Computed values

Q: What does MACE-MPA-0+D3(BJ) (machine-learned potential) give for Ge substituting for Si (site 2 of 2) in α-Si3N4 in P31c (1 in 12)?
A: The substitution energy E_sub is 2.65 eV.

Task: estimate the GGA-PBEsol result for Li4AsP3Se8 in Cm.
Answer: enthalpy of formation -0.52 eV/atom

Task: estimate the PET-OMAD-S (machine-learned potential) result for the Zr-Nb compound ZrNb3 in Cmmm, #65.
Answer: enthalpy of formation 0.05 eV/atom

Task: estimate the AM05 result for B_C (site 4 of 4) in Sn2Si3C4Ge in Cm, #8 (1 in 12) (remark: doubtful: it includes the strain energy of another functional's geometry).
Answer: substitution energy E_sub -0.40 eV

Task: estimate the GGA-PBE result for In_Sn in a sheet of SnBiSbTe4 (1 in 4).
Answer: work function φ 4.74 eV

Q: What does r2SCAN meta-GGA give for samarium oxychloride in P4/nmm, #129 (remark: doubtful)?
A: The DOS near EF (about ±0.4 eV) is 0.845 states/eV per atom and the spin polarisation in the vicinity of the Fermi level is 100 %.

Task: estimate the GGA-PBE result for the (110) surface of CsTlClBr in P4mm (13.7 Å film).
Answer: calculated direct band gap 3.292 eV

Q: What does rSCAN give for the (10-10) facet of lithium-intercalated graphite (LiC6) (3.7 Å film)?
A: The work function φ is 6.47 eV.

Task: estimate the GGA-PBE result for a neutral Ti vacancy in FeB-type TiSi in Pnma (32-atom cell).
Answer: DOS near EF (about ±0.4 eV) 0.505 states/eV per atom

Q: What does RPBE give for the (0 1 0) facet of K2PtS2 (potassium platinum sulfide) in Immm, #71 (13.7 Å film)?
A: The E_vac − E_VBM is 3.93 eV.

Q: What does PET-OMat-S (machine-learned potential) give for the (0 0 1) facet of Ni-Al compound NiAl5 in P2/m, #10 (13.1 Å film) (remark: doubtful: the cells may differ in a second way, such as a distortion that only some of them made, so their differences needn't come from the stated change)?
A: The surface formation energy is 0.69 J/m^2.

Task: estimate the DFT-LDA result for CeZrO2S2 in R3m.
Answer: enthalpy of formation -2.70 eV/atom

Task: estimate the PBE+D3(BJ) result for TiAsCl in P3m1, #156 (under +1% of biaxial strain in the (0001) plane).
Answer: calculated max. energy gap near EF 0.632 eV and calculated electronic gap between occupied and empty levels 0.632 eV

Task: estimate the r2SCAN meta-GGA result for NbNiSi (niobium nickel silicide) in F-43m, #216 (remark: doubtful).
Answer: DOS near EF (about ±0.4 eV) 0.791 states/eV per atom

Q: What does GGA-PBEsol give for WC-type tantalum carbide in P-6m2, #187?
A: The a is 3.023 angstrom, the unit-cell parameter c is 2.860 angstrom, the crystallographic density Dx is 14.16 g/cc, the average nearest-neighbor distance is 2.256 angstrom and the shortest interatomic distance is 2.256 angstrom.
When TaC (cubic, Fm-3m) is measured, the density is 14.5 g/cm³ (293 K).

Task: estimate the GGA-PBE result for HfTi3N4 in R-3m.
Answer: DOS near EF (about ±0.4 eV) 0.380 states/eV per atom

Q: What does GGA-PBEsol give for neutral V_Ru (site 2 of 2) in TiRu2NbO8 (titanium ruthenium niobium oxide) in Cmm2, #35 (24-atom cell, from the pure elements)?
A: The defect formation enthalpy ΔHf is 3.19 eV.

Q: What does optB88-vdW give for Zr_Hf (site 1 of 2) in Hf3Si3P8 in Imm2, #44 (1 in 6)?
A: The DOS near EF (about ±0.4 eV) is 0.310 states/eV per atom.

Q: What does MS2 give for the (1 0 0) facet of NaAlGe (sodium aluminum germanide) in P4/nmm, #129 (6.3 Å film)?
A: The DOS near EF (about ±0.2 eV) is 0.302 states/eV per atom.

Task: estimate the PET-OMat-S (machine-learned potential) result for Si3Ge9N16 in P1 (remark: doubtful: the cell isn't fully relaxed).
Answer: arithmetic mean of the Voigt and Reuss shear moduli 97.58 GPa, Young's modulus (Voigt–Reuss–Hill average) 246.7 GPa, maximum zone-centre vibrational frequency of the computational cell 916.3 cm^-1, enthalpy of mixing ΔH_mix from the P31c end members Ge3N4 and Si3N4 1.137 meV/atom, Hill-averaged Poisson ratio 0.264 and longitudinal wave velocity of the polycrystalline aggregate 8.067 km/s

Task: estimate the PET-OMAD-S (machine-learned potential) result for the (1 1 0) facet of Li-Ru-Ga compound LiRuGa2 in Fm-3m, #225 (8.6 Å film).
Answer: surface formation energy 1.06 J/m^2

Q: What does HSE06@PBE give for rutile germanium dioxide?
A: The calculated E_gap is 2.96 eV.
Measurements on GeO2 (P42/mnm) find a band gap of 4.68 eV (rutile, 10 K, optical absorption).

Task: estimate the GGA-PBEsol result for tetragonal lanthanum dicarbide.
Answer: cell volume per atom 16.5 Å^3/atom
In experiments on it, the volume is 16.95 Å³/atom (diffraction).

Task: estimate the r2SCAN meta-GGA result for the (110) surface of B2 AuZn in Pm-3m (9.0 Å film).
Answer: calculated E_gap 0.00 eV
Measurements on bulk AuZn (CsCl type, Pm-3m) find a band gap of 0 eV (a metal, no gap).